compound  space group  system  experiment  theory  remark  result
GaB2As2Sb  P3m1, No. 156  -  -  PBEsol+SOC  -  theoretical E_gap 0.19 eV
Zn2Hg2CdS5  R3m, No. 160  -  -  PET-MAD-S 1.6 (machine-learned potential)  -  softest optical mode frequency at q = 0 (negative if unstable) 19.73 cm⁻¹; Tr(κL)/3 at 300 K 1.157 W/mK; 300 K lattice thermal conductivity (LTC) transverse to the c axis 1.486 W/mK; lattice thermal conductivity κL along c at 300 K 0.499 W/mK; orientation-averaged phonon thermal conductivity at 300 K for isotopically pure material 1.174 W/mK
Ir2Sc3YMg4  Amm2, No. 38  -1.5% biaxial strain in the (010) plane  -  PET-OMAD-S (machine-learned potential)  -  cell volume per atom 20.7 Å3/atom
TiNiCu  Cmcm  -  -  BEEF-vdW  -  ΔEf -0.23 eV/atom
ZnInAl3  Cm  -  -  PBEsol  -  bulk modulus B0 63 GPa
FePt2Ni  P4/mmm  -2.25% uniaxial strain along [001], other dimensions held  -  PBEsol+DMFT  -  maximum PM-phase persistent d-shell moment 2.768 Bohr magnetons; maximum equal-time d-shell moment 2.942 Bohr magnetons
Sb2Te2S  C2/m, No. 12  -  -  MACE-MPA-0+D3(BJ) (machine-learned potential)  -  maximum zone-centre vibrational frequency of the computational cell 222.0 cm⁻¹
zinc molybdenum oxide (ZnMoO4)  P2/c, No. 13  -  band gap = 3.22 eV (wolframite)  r2SCAN  -  theoretical E_gap 2.53 eV
Al5N3PAs  Imm2, No. 44  -  -  r2SCAN  without LO-TO splitting  maximum zone-center phonon frequency (no LO-TO splitting) 669 cm⁻¹
cadmium difluoride (CdF2)  P4_2/mnm, No. 136  -  CdF2 (Fm-3m): electronic permittivity = 2.4, refractive index = 1.56 (at 589 nm, 298 K)  r2SCAN+D4  -  mean clamped-ion dielectric constant 2.424; orientationally averaged refractive index in the long-wavelength limit 1.557; signed birefringence (nε − nω) 0.040
NiPdZn10  C2/m  -  -  r2SCAN  without LO-TO splitting  maximum zone-center phonon frequency (no LO-TO splitting) 227 cm⁻¹
Al4CuTi  Amm2, No. 38  -  -  r2SCAN+rVV10  -  cell volume per atom 14.7 Å3/atom
lithium aluminum diselenide (LiAlSe2)  P-4m2, No. 115  -  -  PBEsol  -  static dielectric constant 7.6
digallium pentatelluride (Ga2Te5)  I4/m, No. 87  -1.2% uniaxial strain along [001]  -  PBEsol  doubtful  static dielectric constant 25.4
MoNbS3Se  P3m1, No. 156  -0.75% uniaxial strain along [11-20]  -  SCAN+rVV10  doubtful: the cell isn't fully relaxed  average DOS within approximately ±0.2 eV of the Fermi level 0.470 states/eV per atom; strain energy Es 0.800 meV/atom; uniaxial stress (tension positive) -1.291 GPa
NbTaSrBaO7  P1, No. 1  -  -  SG4  -  mean clamped-ion dielectric constant 3.313; orientationally averaged refractive index in the long-wavelength limit 1.820
SrCaNBr  R-3m  -  -  PBEsol  -  softest optical mode frequency at q = 0 (negative if unstable) 51.44 cm⁻¹; mean clamped-ion dielectric constant 5.146; orientationally averaged refractive index in the long-wavelength limit 2.269; signed birefringence (nε − nω) -0.045
Fr3OBr  P63/mmc  -  -  r2SCAN  -  calculated density 6.239 g/cm3; average nearest-neighbor distance 3.107 angstrom; a 8.068 angstrom; c-axis length 7.223 angstrom; avg. distance from Br to its 12 NNs 4.191 angstrom
Zr2AgAl  P4/mmm  -  -  LDA  -  ΔEf -0.34 eV/atom
Cu2NiFe  I-4m2, No. 119  -  -  MS-B86bl  -  ΔEf 0.05 eV/atom
chalcopyrite zinc germanium diarsenide  I-42d, No. 122  -  band gap = 1.15 eV  r2SCAN+rVV10  -  theoretical E_gap 0.67 eV
PtNaRbF6  P312, No. 149  -  -  r2SCAN  -  cell volume per atom 18.4 Å3/atom
AgPdSrBa  Amm2, No. 38  -  -  LDA  -  average DOS within approximately ±0.2 eV of the Fermi level 0.509 states/eV per atom; average vF 4.884 10⁵ m/s
Cs4H4Se3S  Cm, No. 8  -  -  HSE06  doubtful: it includes the strain energy of another functional's geometry  energy relative to the composition-weighted average of CsHS and CsHSe in their P21/m forms 1.313 meV/atom
ZrHfS3Te  P3m1, No. 156  -  -  HSE06+D3(BJ)  -  average DOS within approximately ±0.2 eV of the Fermi level 0.155 states/eV per atom; arithmetic mean of the Voigt and Reuss shear moduli 29.52 GPa; Young's modulus (Voigt–Reuss–Hill average) 71.58 GPa; elastic stiffness c11 123.6 GPa; elastic stiffness c12 22.34 GPa; elastic stiffness c13 12.77 GPa
Mo3V4  R-3m, No. 166  -  -  r2SCAN  -  phonon resistivity ρph perpendicular to c at T = 300 K 13.81 micro-ohm cm; phonon-limited electrical resistivity ρc at 300 K 13.90 micro-ohm cm; electron-phonon coupling strength λ 0.450; electronic MFP λe (T = 300 K) 6.108 nm
Lu2B  Fm-3m  -  -  SevenNet-l3i5 (machine-learned potential)  -  softest optical mode frequency at q = 0 (negative if unstable) 124.1 cm⁻¹
Ga2In2S3Se  P3m1, No. 156  at 3 GPa  -  rVV10  without LO-TO splitting  maximum zone-center phonon frequency (no LO-TO splitting) 326 cm⁻¹
Au3Ni2In  P-6m2  -  -  PBEsol+DMFT  -  maximum PM-phase persistent d-shell moment 0.214 Bohr magnetons; maximum equal-time d-shell moment 0.995 Bohr magnetons; quasiparticle mass enhancement 1/Z 1.733
AlGa2InN2As2  Pm, No. 6  at 2 GPa  -  PBEsol  -  average DOS within approximately ±0.2 eV of the Fermi level 0.177 states/eV per atom
W2TiSi2C5  P3m1  -  -  SCAN+rVV10  -  ΔEf 0.21 eV/atom
In4AlP4As  I-4m2  -  -  r2SCAN  -  electron band mass 0.10 m_e